| Compound | Symmetry | Case | Method | V/N [Å³/atom] | observed |
|---|---|---|---|---|---|
| Rh2O3(II)-type In₂O₃ | - | ε_biax = +1.5% in the (010) plane | PBE0-1/3 | 12.3 | unstrained In2O3 (R-3c): volume 12.61 Å³/atom (diffraction) |
| Mg3Cd3Zn4Sn2 | I4/mmm | - | PET-OMAD-S (machine-learned potential) | 19.4 | - |